Formula	Symmetry	System	Functional	Remark	Result	experiment
Br₃Cl₃Ge₂Rb₂	P4̄m2, #115	-	DFT (LDA)	doubtful: it includes the strain energy of another functional's geometry	ΔE_f -1.4 eV/atom	-
ordered ZrS₁.₂₅Se₀.₇₅	-	two-dimensional crystal, +0.8% equibiaxial in-plane strain	DFT-PBEsol	-	electron affinity χ 5.3 eV	-
HfZrO4	R-3m	-	LAK	-	mean atomic volume 11 Å^3/atom	-
stishovite (O₂Si)	P4₂/mnm, #136	-	DFT (LDA)	-	lowest zone-center optical phonon frequency (negative if imaginary) 216.4 1/cm; direction-averaged optical dielectric constant 3.421; directionally averaged long-wavelength refractive index 1.850; birefringence Δn (n_e − n_o) 0.049	refractive index 1.8 (stishovite), size of the birefringence 0.027 (stishovite, at 589 nm, uniaxial positive); O2Si (amorphous): electronic permittivity 2.25
Ge₂HfO₈Zr	P2, #3	-	MACE-MPA-0 (machine-learned potential)	without LO-TO splitting	highest optical phonon frequency at Γ 782 1/cm	-
Pt4Ni4Ge3Si5	Pm	-	PET-OMat-S (machine-learned potential)	without LO-TO splitting	highest optical phonon frequency at Γ 422 1/cm	-
Cl₃N₃Ni₂Sc₂	P6̄m2, #187	-	HSEsol	-	magnetization M 0.4 μB per atom	-
hcp Ru	P63/mmc	at 4 GPa	EAM (force field)	-	C44 191.5 GPa	Ru (P63/mmc) at ambient pressure: C44 189.1 GPa
HfS₈TiZr₂	C2/m, #12	-	DFT-HSE06	-	theoretical bandgap 0.9 eV	-
Ba2TiSnO6	Fm-3m	-	MACE-MPA-0 (machine-learned potential)	-	ΔE_f -2.8 eV/atom	-
Ag₂BaSe₂	I4/mmm, #139	-	WC	-	shear modulus (VRH average) 23.28 GPa; VRH Young's modulus 61.61 GPa; C11 96.88 GPa; C12 34.04 GPa; C13 41.82 GPa	-
GaInLu₂O₆	P6̄m2, #187	-	MACE-MPA-0 (machine-learned potential)	-	lowest zone-center optical phonon frequency (negative if imaginary) -45.68 1/cm	-